Computed values

crystal & space group & system & theory & remark & result & experiment \\
\hline
hexagonal chromium dinitride(101̄0) & P6₃/mmc & no spin & r²SCAN & - & surface energy σ 3.10 J m-2 & - \\
orthorhombic AuSi & Pnma & - & r²SCAN & - & enthalpy of formation 0.12 eV atom⁻¹ & - \\
Sr8AgN4 & R-3m & - & r2SCAN+rVV10 & - & enthalpy of formation -0.65 eV atom⁻¹ & - \\
cubic BeHg₃Te₄ & P4̄3m & - & a fit to the RPA's screening (on r2SCAN's bands) & - & inverse screening length 1.14 Å⁻¹ & - \\
rhombohedral AsSnTe₃ & R3m & - & GGA-PBEsol & - & logarithmic average phonon frequency ω_log 8.3 meV; λ_L (clean limit) 55 nm; clean-limit coherence length 231 nm; relative spread of the superconducting gap Δ_k across the Fermi surface 38 %; electron–phonon coupling constant times mean square phonon energy 73 meV² & - \\
Pr2NiTiO6 & P21/c & - & r2SCAN+U with the gap of HSE06, with independent particles & - & extinction coefficient κ of the film at a wavelength of 193 nm 0.88; film refractive index at 193 nm 2.43 & - \\
monoclinic NiP₆Ru & C2/m & - & r2SCAN+rVV10 & - & average volume per atom 15.4 Å³ per atom & - \\
hexagonal ErFe₆Ge₆(202̄1) & P6/mmm & - & r²SCAN & - & surface energy σ 1.44 J m-2 & - \\
monoclinic AlMgO₄Sc & P2/m & - & r²SCAN & - & bulk elastic modulus 179 GPa & AlMgO4Sc (rhombohedral YbFe2O4-type layered, R-3m): bulk modulus = 143 GPa (300 K, high-pressure synchrotron powder XRD) \\
orthorhombic NSbZr₃ & Cmcm & - & r²SCAN & - & lowest principal value of ρ_e-ph at 300 K from the r2SCAN functional 45.85 μΩ·cm & - \\
hexagonal B₂Ni₁₃Tb₃ & P6/mmm & - & r2SCAN+rVV10 & 4f moments left out; the magnetic order is undecided & maximum on-site magnetic moment 0.49 μ_B; μ_0M 0.00 T; absolute spin polarisation at the Fermi level 0.00 %; energy of the lowest non-ferromagnetic order relative to the ferromagnetic state -2 meV per magnetic atom & - \\
orthorhombic Lu₂O₆U & Immm & - & strained cells' stresses (r2SCAN) & - & longitudinal modulus used as AMSET input 313 GPa & - \\